{"formula": "B12 Pb1 Sn1", "sg": "P4/mmm", "case": "at a pressure of 12 GPa", "xc": "PBE", "remark": "doubtful", "harmonic mean of the directional hole effective masses [m0]": 0.396}
{"formula": "Mo1 Se7 Te1 W3", "sg": "P3m1", "case": "ε_[1-100] = +2%, uniaxial", "xc": "GFN1-xTB (tight binding)", "strain energy [meV per atom]": 3.791, "longitudinal stress in uniaxial tension (+) or compression (−) [GPa]": 3.100}
{"formula": "Na1 P1 S1 Se1", "sg": "R3m", "xc": "revPBE+D3(BJ)", "effective mass of electrons [m0]": 0.19}
{"formula": "tantalum nitride (TaN)", "sg": "P63mc", "xc": "r2SCAN+rVV10", "mean atomic volume [Å^3/atom]": 13, "lab value": "TaN (P6/mmm): volume 11.28 Å³/atom (diffraction)"}
{"formula": "Y2InGaS6", "sg": "P-6m2", "xc": "PBE", "remark": "doubtful: the gap is so narrow that the bands may be inverted", "harmonic mean of the directional hole effective masses [m0]": 0.690}
{"formula": "S2 Se2 V1 W1", "case": "2D slab", "xc": "r2SCAN", "electron work function [eV]": 5.6}
{"formula": "N3 Nb2 Ta1", "sg": "Pmn21", "case": "+1.6% equibiaxial strain in (001), other strain components zero", "xc": "r2SCAN", "near-Fermi-level density of states (DOS, window half-width ≈ 0.4 eV) [states/eV per atom]": 0.075, "strain energy [meV per atom]": 14.39, "direction-averaged in-plane stress σ_ip (positive for tension) [GPa]": 12.93}
{"formula": "vanadium dioxide (VO2)", "case": "2D slab", "xc": "LDA", "remark": "without LO-TO splitting", "highest phonon wavenumber at q = 0 (without LO–TO splitting) [1/cm]": 654}